First-principles data

Calculations on Al2O3 (R-3) with DFT-PBE yield a volume of 9.2 Å³ per atom. Measurements on Al2O3 (R-3c) find a volume of 8.47 Å³/atom (diffraction).